Calculated properties

| Compound | Space group | System | Method | Remark | Result | measured |
|---|---|---|---|---|---|---|
| rhombohedral PbCdSeTe | R3m | - | HSE06 hybrid DFT | - | theoretical maximum bandgap in the neighbourhood of the Fermi energy 2.070 eV; theoretical electronic gap between occupied and empty levels 2.070 eV | - |
| LiNbO3-type MgTiO3 | - | O-site Br (Br_O), 1 in 24 | HSE06 hybrid DFT | - | theoretical maximum bandgap in the neighbourhood of the Fermi energy 2.938 eV; theoretical electronic gap between occupied and empty levels 1.764 eV; total spin magnetic moment of the cell 1 μ_B; maximum atom-resolved spin moment 0.679 μ_B | undoped MgTiO3 (R-3): band gap = 3.7 eV (298 K) |
| monoclinic Ca2TeO5 | C2/c | - | HSE06 hybrid DFT | - | theoretical maximum bandgap in the neighbourhood of the Fermi energy 4.199 eV; theoretical electronic gap between occupied and empty levels 4.199 eV | - |
| double perovskite Sr2AlTaO6 | - | - | AK13 | - | theoretical maximum bandgap in the neighbourhood of the Fermi energy 4.315 eV; theoretical electronic gap between occupied and empty levels 4.315 eV | - |
| La2W2O9 | P-1 | Y substituting for La (site 1 of 2), 1 in 4 | HSE06 hybrid DFT | - | theoretical maximum bandgap in the neighbourhood of the Fermi energy 4.446 eV; theoretical electronic gap between occupied and empty levels 4.446 eV | - |
| monoclinic ordered Mg0.5Cd0.5Se | Cm | Se-site Te (Te_Se) (site 5 of 6), 1 in 18 | Hartree-Fock+SOC | - | theoretical maximum bandgap in the neighbourhood of the Fermi energy 7.915 eV; theoretical electronic gap between occupied and empty levels 7.915 eV | - |
| tetragonal MgGa2Te4 | I-4 | Mg-site Ca (Ca_Mg), 1 in 5 | HSE06 hybrid DFT | - | theoretical maximum bandgap in the neighbourhood of the Fermi energy 2.269 eV; theoretical electronic gap between occupied and empty levels 2.269 eV | - |
| monoclinic MgCu2SiS3Se | Cm | S-site As (As_S) (site 2 of 2), 1 in 12 | r2SCAN+rVV10 | - | theoretical maximum bandgap in the neighbourhood of the Fermi energy 1.702 eV; theoretical electronic gap between occupied and empty levels 0.000 eV | - |
| K2HfH6 | P-62m | - | HSE06 hybrid DFT | - | theoretical maximum bandgap in the neighbourhood of the Fermi energy 4.868 eV; theoretical electronic gap between occupied and empty levels 4.868 eV | - |
| rhombohedral MgNi4O8 | R-3m | O-site N (N_O) (3-fold site), 3.12% N | HSE06 hybrid DFT | - | theoretical maximum bandgap in the neighbourhood of the Fermi energy 1.511 eV; theoretical electronic gap between occupied and empty levels 0.000 eV; total spin magnetic moment of the cell 7 μ_B; maximum atom-resolved spin moment 1.600 μ_B | - |
| chalcopyrite AgInTe2 | - | - | DD-r2SCANH | - | theoretical maximum bandgap in the neighbourhood of the Fermi energy 1.040 eV; theoretical electronic gap between occupied and empty levels 1.040 eV | band gap = 0.95 eV (300 K, thermal gap) |
| In6AlP4As3 | Cm | neutral In vacancy (site 5 of 6), 42-atom cell | r2SCAN meta-GGA | - | theoretical maximum bandgap in the neighbourhood of the Fermi energy 0.205 eV | - |
| rhombohedral BiFeO3 | R3c | P substituting for Bi, 1 in 8 | r2SCAN meta-GGA | - | theoretical maximum bandgap in the neighbourhood of the Fermi energy 1.760 eV; theoretical electronic gap between occupied and empty levels 1.760 eV | - |
| orthorhombic ordered Hf0.25Ti0.75O2 | Immm | - | GW (G0W0 from HSE06) | - | theoretical maximum bandgap in the neighbourhood of the Fermi energy 3.877 eV; theoretical electronic gap between occupied and empty levels 3.877 eV | - |
| Sr2CoWO6 | P21/c | V substituting for W, 1 in 4 | HSE06 hybrid DFT | doubtful | theoretical maximum bandgap in the neighbourhood of the Fermi energy 1.114 eV | - |
| orthorhombic LaCuO3 | Ama2 | La-site Ba (Ba_La), 1 in 6 | HSE06 hybrid DFT | - | theoretical maximum bandgap in the neighbourhood of the Fermi energy 1.688 eV; theoretical electronic gap between occupied and empty levels 0.370 eV; total spin magnetic moment of the cell 1 μ_B; maximum atom-resolved spin moment 0.456 μ_B | - |
| MgCdZnSe3 | Cm | neutral Se vacancy (next to 1 Cd, 1 Mg and 2 Zn), 36-atom cell | HSE06 hybrid DFT | - | theoretical maximum bandgap in the neighbourhood of the Fermi energy 2.378 eV; theoretical electronic gap between occupied and empty levels 2.378 eV | - |
| palmierite-type Ba3V2O8 | - | vanadium-site Ru (Ru_V), 1 in 8 | MS-PBEl | - | theoretical maximum bandgap in the neighbourhood of the Fermi energy 2.074 eV; theoretical electronic gap between occupied and empty levels 0.000 eV | undoped Ba3V2O8 (R-3m): band gap = 3.57 eV (powder, UV-vis diffuse reflectance) |
| orthorhombic ordered CdSe0.125Te0.875 | Fmm2 | Te-site Sb (Sb_Te) (site 1 of 3), 14.3% Sb | HSE06 hybrid DFT | - | theoretical maximum bandgap in the neighbourhood of the Fermi energy 1.004 eV; theoretical electronic gap between occupied and empty levels 0.000 eV | - |
| monoclinic ordered Mg0.125Cd0.75Hg0.125Te | Pm | - | HSE12s | - | theoretical maximum bandgap in the neighbourhood of the Fermi energy 1.407 eV; theoretical electronic gap between occupied and empty levels 1.407 eV | - |
| monoclinic MoOCl3 | P2_1/c | neutral missing O atom (v_O), 40-atom cell | HSE06 hybrid DFT | - | theoretical maximum bandgap in the neighbourhood of the Fermi energy 1.867 eV; theoretical electronic gap between occupied and empty levels 1.867 eV; total spin magnetic moment of the cell 10 μ_B; maximum atom-resolved spin moment 2.115 μ_B | - |
| monoclinic ordered Mg0.125Zn0.875O | C2 | neutral Li interstitial defect (Li_i), 32-atom cell | TM | - | theoretical maximum bandgap in the neighbourhood of the Fermi energy 0.864 eV; theoretical electronic gap between occupied and empty levels 0.000 eV | - |
| tetragonal Li2SrSiO4 | I-42m | - | HSE06 hybrid DFT | - | theoretical maximum bandgap in the neighbourhood of the Fermi energy 6.947 eV; theoretical electronic gap between occupied and empty levels 6.947 eV | - |
| trigonal BaRhBiO6 | P312 | neutral interstitial Bi (Bi_i), 27-atom cell | r2SCAN meta-GGA | - | theoretical maximum bandgap in the neighbourhood of the Fermi energy 0.656 eV; theoretical electronic gap between occupied and empty levels 0.000 eV | - |
| Cd3PCl3 | Pm | S substituting for P, 1 in 4 | HSE06 hybrid DFT | - | theoretical maximum bandgap in the neighbourhood of the Fermi energy 2.011 eV; theoretical electronic gap between occupied and empty levels 0.000 eV | undoped Cd3PCl3 (phase not stated): optical gap = 2.7 eV (UV-visible absorption) |
| triclinic ordered InP0.75Sb0.25 | P1 | neutral missing In atom (v_In) (site 2 of 4), 32-atom cell | DFT-LDA | - | theoretical maximum bandgap in the neighbourhood of the Fermi energy 0.244 eV; theoretical electronic gap between occupied and empty levels 0.000 eV | - |
| NaTaN2 | I-42d | neutral N vacancy, 32-atom cell | DFT (PBEsol) | - | theoretical maximum bandgap in the neighbourhood of the Fermi energy 1.615 eV; theoretical electronic gap between occupied and empty levels 0.000 eV | - |
| monoclinic InAl3N3P | Pm | P-site As (As_P), 1 in 4 | HSE06 hybrid DFT | - | theoretical maximum bandgap in the neighbourhood of the Fermi energy 0.444 eV; theoretical electronic gap between occupied and empty levels 0.444 eV | - |
| gamma-MnP4 | - | - | HSE06 hybrid DFT | - | theoretical maximum bandgap in the neighbourhood of the Fermi energy 1.741 eV; theoretical electronic gap between occupied and empty levels 1.741 eV | MnP4 (monoclinic 8-layer (8L), C2/c): band gap = 0.28 eV (single crystal, thermal gap, twice the resistivity activation energy, resistivity vs temperature) |
| M'-GdTaO4 | - | - | HSEsol | - | theoretical maximum bandgap in the neighbourhood of the Fermi energy 5.568 eV; theoretical electronic gap between occupied and empty levels 5.568 eV; maximum atom-resolved spin moment 6.935 μ_B | - |
| chalcopyrite ZnGeAs2 | I-42d | - | HSE06 hybrid DFT | - | theoretical maximum bandgap in the neighbourhood of the Fermi energy 1.044 eV; theoretical electronic gap between occupied and empty levels 1.044 eV | band gap = 1.16 eV (thermal gap, extrapolated to 0 K, conductivity) |
| rhombohedral HgMnO3 | R-3 | neutral missing Hg atom (v_Hg), 40-atom cell | HLE17 | - | theoretical maximum bandgap in the neighbourhood of the Fermi energy 1.221 eV; theoretical electronic gap between occupied and empty levels 0.151 eV | - |